First-principles data

InGaAlN3 (space group P3m1), uniaxial strain ε = +1.2% along [0001] | DFT-PBEsol | V/N 12.5 Å³ per atom
cubic perovskite CsHgF3 (space group Pm-3m) | GW (G₀W₀@PBE) | computed Eg (direct) 4.399 eV
CoCu (space group P-6m2), (11-20) biaxial strain, ε = -2.4% | DFT-PBEsol | lattice parameter along the a axis 2.431 Å | cell length c 4.070 Å | mass per unit volume 9.532 g/cm³ | mean nearest-neighbour (NN) spacing 2.431 Å | shortest Cu–X distance (X in the first shell) 2.431 Å | longest Cu–X distance (X = first-shell neighbor) 2.522 Å
Ni8In3Bi (space group P-6m2), under 6 GPa | DFT-PBEsol | average DOS within approximately ±0.4 eV of the Fermi level 0.705 states/eV per atom
ZrWC2 (space group Pmm2), -1% uniaxial strain along [001] | DFT (LDA) | V/N 11.4 Å³ per atom
MnSb2F12, atomically thin sheet | r2SCAN+rVV10 | largest atomic spin magnetic moment 4.254 μ_B
MoRu (space group P-6m2), (0001) biaxial strain, ε = -3.6% | DFT-r2SCAN | V/N 13.8 Å³ per atom
TiGePTe2, atomically thin sheet, ε_biax = -1% in plane | DFT-PBEsol (remark: without LO-TO splitting) | highest phonon wavenumber at q = 0 (without LO–TO splitting) 300 1/cm
Hf2NbTi2C5 (space group Imm2) | DFT-PBE | average DOS within approximately ±0.2 eV of the Fermi level 0.218 states/eV per atom
TaSbO5 (space group P2/m), (001) biaxial strain, ε = +2.4% | HSE06@PBE | computed energy gap 1.78 eV
Rh (space group Fm-3m) | DFT (LDA) | V/N 13.3 Å³ per atom; vs lab value: volume = 13.75 Å³/atom (diffraction)
calcite-type AlBO3 (space group R-3c) | DFT-PBEsol | computed Eg (direct) 5.920 eV
InGaSeTe (space group Ima2), (001) biaxial strain, ε = +1.5% | DFT-PBE | E_strained − E_unstrained 1.738 meV/atom | mean in-plane stress σ∥ (positive = tensile) 0.668 GPa
RbPbI2Br (space group Pmmm), under 8 GPa | DFT-PBEsol | computed energy gap 0.42 eV
TiZr2TaSe8 (space group C2/m), (100) biaxial strain, ε = -1.5% | PBE+D3(BJ) | V/N 21.9 Å³ per atom
Ag3In3Sn2 (space group Pmm2), under 4 GPa | DFT-PBEsol | average DOS within approximately ±0.2 eV of the Fermi level 0.361 states/eV per atom
rock-salt LaP | PBE+D4 | shear modulus (VRH average) 47.80 GPa | isotropic Young's modulus in the Voigt–Reuss–Hill (VRH) scheme 119.0 GPa | elastic stiffness c11 181.8 GPa | elastic stiffness c12 25.58 GPa | elastic stiffness c44 34.01 GPa
antiperovskite Sr3SnO (space group Pm-3m), uniaxial strain ε = -2% along [110] | DFT-PBE (remark: without LO-TO splitting) | highest phonon wavenumber at q = 0 (without LO–TO splitting) 252 1/cm
Mg2SbCl (space group R3m) | DFT-HSE06 | computed Eg (direct) 1.308 eV
TaW3S6Te2 (space group P-6m2), (0001) biaxial strain, ε = -1.5% | PBE+D3(BJ) | V/N 18.7 Å³ per atom
PbCdSe2 (space group P-6m2), fixed PbZnSe2 cell | rev-vdW-DF2 | mean nearest-neighbour (NN) spacing 2.673 Å | mean distance between the cadmium site and the 3 closest atoms 2.560 Å
CsSnIBr2 perovskite (space group P4/mmm), uniaxial strain ∥ [110]: +2%, transverse dimensions constant | DFT-PBEsol (remark: doubtful: the gap is so narrow that the bands may be inverted) | harmonic mean of the directional hole effective masses 0.030 mₑ
W3GeSi5 (space group Cm) | rSCAN | computed energy gap 0.00 eV
Rb2HgF4 (space group I4/mmm) | DFT-r2SCAN | harmonic mean of the directional hole effective masses 0.856 mₑ
Pt2Pd2GeSi3 (space group Pm), (001) biaxial strain, ε = -2% | DFT-PBE | computed energy gap 0.00 eV
InAuSb2 (space group P3m1), fixed InGaSb2 cell | DFT-PBEsol (remark: without LO-TO splitting) | highest phonon wavenumber at q = 0 (without LO–TO splitting) 159 1/cm
InGaSe2 (space group P63mc), (0001) biaxial strain, ε = -0.5% | PBE+D3(BJ) | lowest ω_opt(Γ) (< 0 if imaginary) 18.10 1/cm
Zr3TaAl2C2 (space group P3m1) | LAK | average DOS within approximately ±0.2 eV of the Fermi level 0.336 states/eV per atom
FeNiB2 (space group I-4m2), (001) biaxial strain, ε = -3.6% | DFT-PBEsol | total magnetic moment per atom 0.31 μB/atom
AlB2P2As (space group P3m1), +2% biaxial strain in the (10-10) plane | DFT-r2SCAN | V/N 15.5 Å³ per atom
FeZnSSe (space group Cm) | DFT-PBEsol | total magnetic moment per atom 0.00 μB/atom
4H-SiC, (0001) biaxial strain, ε = +2.25% | DFT-PBE | computed Eg (direct) 3.316 eV; vs lab value: unstrained SiC (3C, F-43m): smallest direct gap = 6.0 eV (298 K)